Simulation summary

crystal & symmetry & system & functional & result & experiment \\
\hline
M-TaYO4 & C2/c & +3% [100] uniaxial strain, lateral dimensions fixed & HSE06 & theoretical minimum direct energy gap 5.938 eV; elastic strain energy 9.240 meV/atom; uniaxial stress (+ tensile, − compressive) 7.572 GPa & unstrained TaYO4 (C2/c): optical gap 5.0 eV (single crystal, absorption edge from Tauc plots of polarized transmittance) \\
Al2CaS4 & I422 & - & DD-r2SCANH & theoretical minimum direct energy gap 5.463 eV & Al2CaS4 (Fddd): band gap 4.83 eV (single crystal, 13 K, optical absorption) \\
SrBaSe2O6 & R-3 & +1.5% [1-100] uniaxial strain, lateral dimensions fixed & PBEsol & theoretical minimum direct energy gap 4.324 eV & - \\
WPtSrO6 & P312 & - & HSE06 & theoretical minimum direct energy gap 3.485 eV & - \\
Lu2Si2O7 & P21/c & - & DD-r2SCANH & theoretical minimum direct energy gap 8.435 eV & Lu2Si2O7 (C2/m): optical gap 7.15 eV (10 K, exciton peak in synchrotron VUV luminescence excitation) \\
LaAsO4 & I41/amd & - & HSE06 & theoretical minimum direct energy gap 6.189 eV & - \\
Ga4SrBaO8 & P-31m & - & HSE06 & theoretical minimum direct energy gap 4.590 eV & - \\
Bi3SbSe2Te4 & R3m & - & HISS & theoretical minimum direct energy gap 1.018 eV & - \\
AgCu3Ba2O4 & C2/m & at p = 4.5 GPa & HSE06 & theoretical minimum direct energy gap 2.942 eV & - \\
Zn4MgSe2Te3 & R3m & - & HSE06 & theoretical minimum direct energy gap 1.573 eV & - \\
AlCoMnTa & F-43m & at p = 1.5 GPa & mBJ & theoretical minimum direct energy gap 0.612 eV & - \\
moganite (SiO2) & C2/c & +0.5% equibiaxial strain in (010) & HISS & theoretical minimum direct energy gap 9.038 eV & unstrained SiO2 (P42/mnm): optical gap 8.75 eV (single crystal, 290 K, optical absorption threshold) \\
AlGa2InP4 & P-42m & cell parameters taken from InGa2AlAs4 & r2SCAN+D3(BJ) & theoretical minimum direct energy gap 1.287 eV & - \\
InAl2P2Sb & Cm & - & SOGGA11-X & theoretical minimum direct energy gap 3.450 eV & - \\
Y2ScGaN4 & R3m & - & HSE06 & theoretical minimum direct energy gap 2.438 eV & - \\
InScY2N4 & Cmmm & -3% uniaxial strain parallel to [010] & TASK & theoretical minimum direct energy gap 1.665 eV & - \\
La2CF2 & P-3m1 & - & DD-RSH-CAM & theoretical minimum direct energy gap 1.793 eV & - \\
WO3 & Pbcm & - & HSE06 & theoretical minimum direct energy gap 2.698 eV & WO3 (P21/c): smallest direct gap 3.5 eV (direct optical gap, photoelectrochemical) \\
SrLiNaBr4 & Cm & at p = 4 GPa & r2SCAN+rVV10 & theoretical minimum direct energy gap 4.930 eV & - \\
delafossite AlAgO2 & R-3m & +3% [0001]/[11-20] shear strain & r2SCANh & theoretical minimum direct energy gap 4.089 eV & - \\
AlScN2 & P4/mmm & at p = 4.5 GPa & r2SCAN & theoretical minimum direct energy gap 1.098 eV & - \\
MgGeAs2 & I-42d & - & HISS & theoretical minimum direct energy gap 2.003 eV & - \\
AlGaY2N4 & P3m1 & - & HSE06 & theoretical minimum direct energy gap 2.885 eV & - \\
Mg2BeS3 & Cc & - & PBEsol+D3(BJ) & theoretical minimum direct energy gap 3.376 eV & - \\